DFT results

Q: What does PBEsol give for Sn2Pb2SSeTe2 [R-3m] (4 + 4 superlattice)?
A: The formation energy from the elements is -0.40 eV atom⁻¹.

Q: What does r²SCAN give for Al2PBi [R-3m, #166]?
A: The mean density of states in a window of roughly ±0.4 eV centred on E_F is 0.366 states/eV per atom.

Task: estimate the r2SCAN+D4 result for AlN.
Answer: CBM effective mass 0.31 m_0

Task: estimate the PBEsol result for Ba4Pt2CuAu [R3m] (1 + 1 superlattice).
Answer: mean density of states in a window of roughly ±0.4 eV centred on E_F 0.723 states/eV per atom

Q: What does HSE06 give for InAlPt [P4/mmm, #123] (2 + 2 superlattice)?
A: The calculated VBM–CBM gap is 0.00 eV.

Task: estimate the PBEsol result for NpAlGa [P6/mmm] (1 + 1 superlattice).
Answer: magnetic moment 1.19 μ_B/atom

Task: estimate the r²SCAN result for ordered Hf0.5Zr0.5TiIr [Imm2, #44] (1 + 1 superlattice).
Answer: formation energy from the elements -0.86 eV atom⁻¹

Q: What does HSE06 give for CdTe [P6_3/mmc, #194]?
A: The calculated VBM–CBM gap is 0.00 eV.
Experimentally, CdTe (cubic, F-43m) has a band gap of 1.44 eV (direct).

Q: What does PBEsol give for cubic ZrBaO3?
A: The CBM effective mass is 0.48 m_0.

Q: What does PBEsol give for HgBeSiGeAs4 [I-4, #82] (1 + 1 superlattice)?
A: The CBM effective mass is 0.22 m_0.

Task: estimate the SOGGA11 result for HoOH [F-43m, #216] (remark: doubtful: the cell isn't fully relaxed).
Answer: Poisson's ratio ν_H in the Hill approximation 0.126, longitudinal sound velocity v_l (polycrystalline) 4.486 km/s, polycrystalline shear wave velocity 2.936 km/s and Θ_D (elastic) 415.5 K

Q: What does BEEF-vdW give for NiCoMn6 [P-6m2, #187] (1 + 1 superlattice)?
A: The magnetic moment is 0.06 μ_B/atom.

Q: What does PBEsol give for Ga2Sc [P6/mmm, #191]?
A: The mean density of states in a window of roughly ±0.4 eV centred on E_F is 0.391 states/eV per atom.

Q: What does OFR2 give for ordered MoAs0.5P0.5 [Pmm2, #25] (4 + 4 superlattice) (remark: doubtful: it includes the strain energy of another functional's geometry)?
A: The formation energy from the elements is -0.46 eV atom⁻¹.

Task: estimate the r2SCAN+rVV10 result for LaYAs2Te2 [Pmc21] (1 + 1 superlattice) (remark: doubtful: it includes the strain energy of another functional's geometry).
Answer: formation energy from the elements -1.41 eV atom⁻¹

Q: What does mTASK give for ordered Cs0.5Na0.5ZnAs0.5P0.5 [Pm, #6] (2 + 2 superlattice)?
A: The CBM effective mass is 0.24 m_0.

Task: estimate the PET-OMat-S (machine-learned potential) result for RhCoBaP2 [I-4m2, #119].
Answer: mean atomic volume 19.2 Å3/atom

Q: What does PBEsol give for 4H-ZnSe?
A: The mean atomic volume is 22.4 Å3/atom.
Measurements on ZnSe (F-43m) find a volume of 22.55 Å³/atom (diffraction).

Q: What does HSE06 give for Pd2AlCd [Fm-3m, #225]?
A: The formation energy from the elements is -0.75 eV atom⁻¹.

Q: What does PBEsol give for SiC [Cmmm]?
A: The mean atomic volume is 14.6 Å3/atom.
In experiments on SiC (R3m), the volume is 10.34 Å³/atom (diffraction).

Task: estimate the SevenNet-0 (machine-learned potential) result for Ni3HgAlGa [Pmmm] (2 + 2 superlattice).
Answer: formation energy from the elements -0.33 eV atom⁻¹

Task: estimate the HSE06 result for InCuSeS [Pm, #6] (2 + 2 superlattice).
Answer: mean atomic volume 23.1 Å3/atom

Q: What does r²SCAN give for NiIr3La2As4 [P-4m2, #115]?
A: The theoretical density is 10.86 g/cm³, the mean nearest-neighbour (NN) spacing is 2.637 Å, the unit-cell parameter a is 4.358 Å, the c is 9.758 Å and the average distance between As and its 4 nearest neighbours is 2.483 Å.

Q: What does r²SCAN give for ordered Al0.5Ga0.5Te [P4/mmm, #123] (1 + 1 superlattice)?
A: The mean atomic volume is 25.1 Å3/atom.

Q: What does SOGGA give for Ni4Si [Cmmm, #65]?
A: The mean density of states in a window of roughly ±0.4 eV centred on E_F is 1.091 states/eV per atom.

Q: What does HSE12s give for PdPtZr3Hf3 [R3, #146] (1 + 1 superlattice)?
A: The mean atomic volume is 20.1 Å3/atom.

Task: estimate the CHGNet 0.3.0 (machine-learned potential) result for zincblende HgSe [F-43m, #216].
Answer: mean atomic volume 30.9 Å3/atom
Measurements on it find a volume of 28.07 Å³/atom (diffraction).

Task: estimate the PBEsol result for ordered Mo0.5W0.5Co4Pt [Pmn2_1, #31] (2 + 2 superlattice).
Answer: mean density of states in a window of roughly ±0.4 eV centred on E_F 1.456 states/eV per atom, spin polarization ratio near the Fermi energy -44.01 % and highest spin moment of any atom 0.805 μB

Task: estimate the BEEF-vdW result for Mn3Co [P-6m2] (remark: doubtful: it includes the strain energy of another functional's geometry).
Answer: formation energy from the elements 0.07 eV atom⁻¹

Q: What does r²SCAN give for Hf4Cr2ZnCd [Pmmm] (2 + 2 superlattice)?
A: The average distance between Cd and its 14 nearest neighbours is 3.138 Å.

Q: What does WC give for AuNiHfSi2 [I-4m2, #119]?
A: The mean density of states in a window of roughly ±0.4 eV centred on E_F is 0.354 states/eV per atom.

Task: estimate the PBEsol result for Li2Se2AsPS2 [Pm] (1 + 1 superlattice).
Answer: mean atomic volume 19.1 Å3/atom